monoclinic GeAs: calculated and measured properties

### Electron mass
| source | value | notes |
|---|---|---|
| r2SCAN+rVV10 | 0.16 m_e | calculated |
| r2SCAN+D3(BJ) | 0.115 m_e | calculated |
| lab | 0.55 m_e | single crystal, heavy holes, 120 K, time-resolved ARPES |
| lab | 0.18 m_e | single crystal, light holes, 120 K, time-resolved ARPES |

### Density
| source | value | notes |
|---|---|---|
| r2SCAN+D3(BJ) | 5.222 g/cm³ | calculated |
| r2SCAN+rVV10 | 5.19 g/cm³ | calculated |
| optB86b-vdW | 5.23 g/cm³ | calculated |
| r2SCAN+D4 | 5.14 g/cm³ | calculated |
| rev-vdW-DF2 | 5.17 g/cm³ | calculated |
| HSEsol | 5.28 g/cm³ | calculated |
| lab | 5.37 g/cm³ | SiAs type, directly measured density |

### Highest zone-center phonon (calculated without LO-TO splitting)
| source | value | notes |
|---|---|---|
| r2SCAN+rVV10 | 310 cm⁻¹ | calculated |
| lab | 308 cm⁻¹ | single crystal, polarized Raman |

### Band gap
| source | value | notes |
|---|---|---|
| r2SCAN+D3(BJ) | 0.58 eV | calculated |
| SCAN | 0.52 eV | calculated |
| HSE06@PBE | 0.75 eV | calculated |
| SCAN+rVV10 | 0.49 eV | calculated |
| DD-r2SCANH with spin-orbit coupling | 1.02 eV | calculated |
| HISS | 1.18 eV | calculated |
| DFT-LDA | 0.20 eV | calculated |
| QSGW | 1.36 eV | calculated |
| PBEsol+D3(BJ) | 0.30 eV | calculated |
| HSE06, with r2SCAN's spin-orbit correction | 0.94 eV | calculated |
| MS1 | 0.64 eV | calculated |
| optB88-vdW | 0.19 eV | calculated |
| HSE06 hybrid DFT | 0.95 eV | calculated |
| HSE06+D3(BJ) | 0.94 eV | calculated |
| lab | 0.8 eV | monoclinic layered, single crystal, 77 K, scanning tunnelling spectroscopy |